HSE06 hybrid DFT run on NiAs-type titanium monosulfide, -1.6% biaxial strain in the (10-10) plane finished: average Fermi velocity = 3.490 10⁵ m/s, E_strain = 5.436 meV atom⁻¹, mean in-plane stress σ∥ (positive = tensile) = -4.429 GPa
DFT (PBEsol) run on LaScSbTe [R3m] finished: (ρλ)_avg over directions = 19.83 10⁻¹⁶ Ω m², basal-plane ρλ = 21.35 10⁻¹⁶ Ω m², out-of-plane (c-axis) ρλ product = 17.36 10⁻¹⁶ Ω m², Poisson's ratio (Hill) = 0.280, polycrystalline P-wave velocity = 4.147 km/s, polycrystalline transverse sound velocity = 2.292 km/s
DFT (PBEsol) run on Cd4SSe3 [Cm] finished: E_f = -0.58 eV atom⁻¹
DFT (PBEsol) run on WTi3Si3Ge [Pm] finished: E_f = -0.43 eV atom⁻¹
r2SCAN+rVV10 run on Hf2TiCoV4Ge4 [Amm2], at 15 GPa finished: D(E) averaged from about 0.4 eV below to about 0.4 eV above EF = 0.630 states/eV per atom
QSGW run on cubic perovskite barium zirconate finished: computed energy band gap = 5.62 eV; vs experimental value: band gap = 4.8 eV (cubic perovskite, powder, UV-visible spectroscopy)
HSE06 hybrid DFT run on Al5P3As2 [Imm2], at 1 GPa finished: computed minimum direct energy gap = 2.151 eV
HSE06 hybrid DFT run on Bi2CrAlO6 [R3] finished: E_f = -1.89 eV atom⁻¹
DFT-LDA run on RbNaNb2O6 [Pm] (remark: doubtful: the cell's symmetry or starting geometry may have kept it from a lower structure) finished: conduction-band effective mass = 0.40 mₑ
SevenNet-0 (machine-learned potential) run on Ru4Zn3NiP4 [P-43m] finished: E_f = -0.31 eV atom⁻¹
vdW-DF-cx run on ScTaAl4 [F-43m] finished: D(E) averaged from about 0.2 eV below to about 0.2 eV above EF = 0.278 states/eV per atom, G_VRH = 96.67 GPa, Young's modulus (Voigt–Reuss–Hill average) = 229.4 GPa, C11 = 261.0 GPa, C12 = 52.56 GPa, C44 = 91.95 GPa
r2SCAN+D4 run on zinc-blende ZnS [F-43m], -2% uniaxial strain along [001] finished: E_strain = 1.397 meV atom⁻¹, uniaxial tensile stress (negative in compression) = -1.126 GPa
HSE06 hybrid DFT run on BeAg2SiO4 [I-4] finished: conduction-band effective mass = 0.42 mₑ
HSE06 hybrid DFT run on LaCoZn [P-6m2], on the lattice of LaIrZn finished: computed energy band gap = 0.00 eV
r2SCAN meta-GGA run on Cu2In2SO3 [Cm] finished: lowest zone-centre optic mode frequency (negative when imaginary) = 65.65 1/cm
HSE06 hybrid DFT run on LiYCu4 [F-43m] finished: E_f = -0.17 eV atom⁻¹
MN12-SX run on CdCN2 (cadmium cyanamide) [R-3m], -1% biaxial strain in the (0001) plane finished: computed energy band gap = 3.36 eV
DFT (PBEsol) run on Mg3ZnCd [Imm2], at 0.5 GPa (remark: without LO-TO splitting) finished: highest phonon wavenumber at q = 0 (without LO–TO splitting) = 282 1/cm
DD-RSH-CAM run on N [C2221] finished: computed energy band gap = 15.44 eV; vs experimental value: N2 (Pa-3): optical gap = 8.5 eV (film, 6 K, VUV absorption)
GAM run on InGa5TlSb7 [R3m] finished: V/N = 34.0 Å3/atom
HSE06 hybrid DFT run on AgGa2SbSe2 [I-4m2], on the lattice of AgGa2AsSe2 finished: computed energy band gap = 0.46 eV
DFT-LDA run on RhNiCu2 [Pmm2] (remark: doubtful) finished: V/N = 11.4 Å3/atom
r2SCAN meta-GGA run on SrMg2Cu [R3m], on the lattice of SrMg2Pt finished: D(E) averaged from about 0.2 eV below to about 0.2 eV above EF = 0.627 states/eV per atom, average Fermi velocity = 5.738 10⁵ m/s, orientationally averaged unscreened plasma frequency = 5.264 eV, ab-plane unscreened plasma frequency = 5.910 eV, ωp ∥ c = 3.645 eV, (ρλ)_avg over directions = 12.74 10⁻¹⁶ Ω m²
r2SCAN meta-GGA run on Pb2FeO2F2 [I4/mmm] finished: computed energy band gap = 0.00 eV